At the r2SCAN level, the (110) face of tetragonal In2 Mg1 Sc3 (space group P4/mmm, #123) (5.0 Å film) shows a surface energy of 1.1 J/m².
At the HSE06 level, P substituting for N (6-fold site) in wurtsalt ZnZrN2 (space group P3m1) (1 in 18) shows a substitution energy of 1.2 eV.
According to PET-OMat-S (machine-learned potential), La6ZnBi2 (space group P-62m) has a bulk modulus of 38 GPa.
According to HLE17, the (010) face of monoclinic Be2 Mg1 S3 (space group Cc, #9) (16.4 Å film) has an electron affinity of 3.1 eV.
At the SevenNet-l3i5 (machine-learned potential) level, a neutral N vacancy (VN) (site 1 of 3) in monoclinic C2 N5 Zr7 (space group C2/m, #12) (42-atom cell, from the pure elements) shows a defect formation energy of 2.9 eV.
At the HSE06 level, cubic V1 W1 (space group Fd-3m, #227) shows a density of states within about 0.2 eV of the Fermi level of 0.790 states/eV per atom and a mean Fermi velocity of 5.830 10⁵ m/s.
At the PBEsol level, a Cu substitutional on Hg (CuHg) in rhombohedral ordered Hg0.5Mg0.5Se0.5Te0.5 (space group R3m, #160) (1 in 7) shows a substitution energy of 0.9 eV.
According to r2SCAN, B substituting for Ge in rutile GeO2 (space group P42/mnm) (6.25% B) has a calculated widest gap near the Fermi level of 2.391 eV and a calculated gap between filled and empty levels of 0.086 eV. In experiments on undoped GeO2 (rutile, P42/mnm), the band gap is 4.68 eV (10 K, optical absorption).
According to HSE06, orthorhombic ordered Mg0.875Zn0.125Se0.125Te0.875 (space group Pmm2, #25) has a bulk modulus of 39 GPa.
At the PBEsol level, Ba2Sr2Zn (space group I4/mmm) shows an energy of formation of -0.1 eV per atom.
According to PBEsol, the (100) face of triclinic Ni2 Se1 Te2 (space group P-1, #2) (10.9 Å film) has a work function of 4.9 eV.
According to r2SCAN, a Ga substitutional on Cd (GaCd) in trigonal Cd1 Pb5 S6 (space group P-3m1, #164) (1 in 4) (remark: doubtful: the moment doesn't fit the electron count, so bands are partly filled on this k-mesh) has a net spin moment of the cell of 0.778 μB and a largest spin moment on one atom of 0.213 μB.